Computed values

Within LDA, RbHS [Cmcm] (at 3 GPa, started as Cmcm) is found to have a relative permittivity εr (electronic contribution, averaged over directions) of 3.373 and a direction-averaged n(0) of 1.837.
Within EAM (force field), TiTaWPt [F-43m] is found to have a polycrystalline P-wave velocity of 4.373 km s⁻¹, a polycrystalline transverse sound velocity of 2.033 km s⁻¹ and a θD^el of 264.4 K.
SnSi4Ge5 [Imm2] was studied in r2SCAN, where its cell length a equals 3.995 Å, its b-axis length equals 20.00 Å, its unit-cell edge length c equals 5.658 Å, its density ρ equals 4.365 g/cm3, its mean nearest-neighbour (NN) spacing equals 2.418 Å and its average bond length from Ge to its 4 closest atoms equals 2.451 Å.
Within PET-OMat-S (machine-learned potential), MgCu2In [P4/mmm] is found to have a K0 of 77 GPa.
scandium(III) telluride [C2/c] (at 4 GPa) was studied in HSE06, where its cell volume per atom equals 27.7 Å³/atom. In experiments on Sc2Te3 (Fddd) at ambient pressure, the volume is 29.41 Å³/atom (298 K, diffraction).
InB3P2As2 [Amm2] was studied in r2SCAN (remark: without LO-TO splitting), where its highest optical phonon frequency at Γ equals 705 1/cm.
Ta5Pb [Cmmm] was studied in r2SCAN, where its cell volume per atom equals 18.8 Å³/atom.
Within r2SCAN, In4GaPAs4 [Imm2] (-1.6% uniaxial strain along [010]) is found to have a largest In–ligand distance in the first coordination shell of 2.629 Å and a mean transverse normal strain of 0.419 %.